* HfZr2N (Immm), (010) surface, 4.4 Å film: v2-sregTM N(E) within ~0.2 eV of EF 0.625 states/eV per atom
* Ti5In (Amm2): DFT (r2SCAN) enthalpy of formation -0.06 eV/atom
* Sr5BiAs2 (I4/mcm), neutral vacancy on the Sr sublattice (V_Sr) (3-fold site), relative to the pure elements, supercell of 32 atoms: SevenNet-l3i5 (machine-learned potential) defect formation enthalpy ΔHf 1.51 eV
* hashemite (BaCrO4): hybrid DFT (HSE06) volume per atom 15.6 Å³ per atom [expt.: volume = 15.38 Å³/atom (diffraction)]
* Sr2CaP2O8 (R-3m), substitutional Sn on the P site (Sn_P), 1 out of 8: hybrid DFT (HSE06) computed max. energy gap near EF 5.670 eV, computed HOMO-LUMO gap 0.631 eV, cell spin magnetic moment 1 μ_B, largest local magnetic moment (spin contribution) 0.621 μ_B
* Mg2VIn3S8 (R-3m), neutral Mg-on-In antisite, 28-atom cell, from the pure elements: SevenNet-0 (machine-learned potential) defect formation enthalpy ΔHf -1.36 eV
* SnGe2Si4 (C2), B substituting for Si (site 2 of 8), 1 in 16: hybrid DFT (HSE06) computed max. energy gap near EF 0.224 eV, computed HOMO-LUMO gap 0.000 eV
* Ni2Si (Pmmn), (010) face, 5.6 Å slab: hybrid DFT (HSE06) (remark: doubtful: it includes the strain energy of another functional's geometry) specific surface energy 2.05 J/m2
* Li4WO5 (P-1), substitutional Pb on the Li site (Pb_Li) (site 2 of 5), 1 out of 16: DFT (r2SCAN) cell spin magnetic moment 1 μ_B, largest local magnetic moment (spin contribution) 0.128 μ_B
* CoPt2 (I4/mmm), (110) surface, 3.8 Å film: hybrid DFT (HSE06) total magnetic moment per atom 1.08 μ_B/atom
* HfNb2Mo (P4/mmm), (110) face, 9.1 Å slab: r2SCAN+SOC work function Φ 4.40 eV
* FePd2Se2 (Ibam): r2SCAN-L total magnetic moment per atom 0.14 μ_B/atom